A15 Nb3Ga [No. 223] by WC → density of states within about 0.4 eV of the Fermi level 1.295 states/eV per atom
Co [P6/mmm], (0001) surface, 5.6 Å film by HISS (remark: doubtful: the cells may be in different spin or electronic states, so their differences needn't come from the stated change) → net magnetic moment 1.9 μB/atom
monoclinic Pd4CuIn [No. 12] by DFT-HSE06 → density of states within about 0.4 eV of the Fermi level 0.280 states/eV per atom
monoclinic ZrTi2NiSi4 [No. 6], neutral missing Ni atom, 32-atom cell by DFT-r2SCAN → density of states within about 0.4 eV of the Fermi level 0.511 states/eV per atom
trigonal Na2Nb2Se3S(11-20) slab [No. 156], 8.7 Å film by DFT-HSE06 (remark: doubtful: it includes the strain energy of another functional's geometry) → surface energy 0.9 J/m2
trigonal CoSb2O6(10-10) slab [No. 162], 9.0 Å film by DFT-r2SCAN (remark: not the ground state) → electron affinity 5.9 eV
tetragonal Pd2CuAl [No. 139], Fe atom occupying a Pd lattice site, 10% Fe by PBEsol+DMFT → largest lasting moment of a d shell in the paramagnet 2.121 μB, largest instantaneous moment of a d shell 2.466 μB
hexagonal Mg3Y3AgZn2 [No. 189] by DFT-PBEsol → density of states within about 0.2 eV of the Fermi level 0.909 states/eV per atom, shear modulus (Hill average) 26.71 GPa, Young's modulus (Hill average) 69.96 GPa, elastic constant C11 93.00 GPa, elastic constant C12 35.44 GPa, elastic constant C13 55.98 GPa
trirutile NiSb2O6 by DFT-r2SCAN → formation energy -1.5 eV/atom
trigonal Na3Ba3PBi2 [No. 157], neutral F at an interstitial site, 27-atom cell by DFT (LDA) → calculated widest gap near the Fermi level 0.382 eV, calculated gap between filled and empty levels 0.000 eV
tetragonal HfTaSi [No. 139] by vdW-DF-cx → formation energy -0.7 eV/atom
14H-PbI2, 2D sheet, 3 layers by HISS → calculated band gap 3.3 eV; vs lab value: PbI2 (R-3m): band gap = 2.8 eV (film, 2 layers, scanning tunnelling spectroscopy)
tetragonal BaRuP [No. 129] by r²SCAN+SOC → volume 27 Å³/atom
SrZn2, (10-11) thin film, about 14 Å thick, with Ca for the outermost Sr by DFT-r2SCAN → density of states within about 0.2 eV of the Fermi level 0.683 states/eV per atom
orthorhombic Ba2WO5 [No. 62] by B1WC → calculated widest gap near the Fermi level 4.195 eV, calculated gap between filled and empty levels 4.195 eV; vs lab value: band gap = 3.9 eV (powder, UV-vis diffuse reflectance)
monoclinic CoP2O7 [No. 5], S atom occupying an O lattice site (site 1 of 4), 1 in 21 by DFT-r2SCAN → largest spin moment on one atom 3.235 μB
monoclinic FeHgO(100) slab [No. 12], 4.3 Å film by DFT-PBEsol → mean distance to the nearest neighbour 2.157 Å, distance between the film's outermost nuclei 2.570 Å, shortest distance between two atoms 1.816 Å
SrO2 [Cmcm], (100) surface, 7.7 Å film by DFT-PBEsol → electron affinity 1.6 eV
orthorhombic MnZnSnSe4 [No. 74], neutral missing Zn atom, 28-atom cell by PBEsol+DMFT → largest lasting moment of a d shell in the paramagnet 4.373 μB, largest instantaneous moment of a d shell 4.432 μB
orthorhombic Cs2AsPS6 [No. 44] by DFT-PBEsol → volume 30 Å³/atom
CoNiGe2 [Pmn21], (010) surface, 10.6 Å film by AM05 (remark: doubtful: it includes the strain energy of another functional's geometry) → surface energy 2.5 J/m2
orthorhombic Cd3Hg2S4Te(100) slab [No. 44], 8.5 Å film by DFT-PBEsol → surface energy 0.3 J/m2
MgPt6Sn [P4/mmm], neutral Mg-on-Sn antisite, 32-atom cell, from the pure elements by r²SCAN+SOC → formation energy -0.9 eV
monoclinic SrV2O6(110) slab [No. 12], 6.7 Å film by DFT-HSE06 (remark: doubtful: the cells may differ in a second way, such as a distortion that only some of them made, so their differences needn't come from the stated change) → calculated smallest direct gap 4.216 eV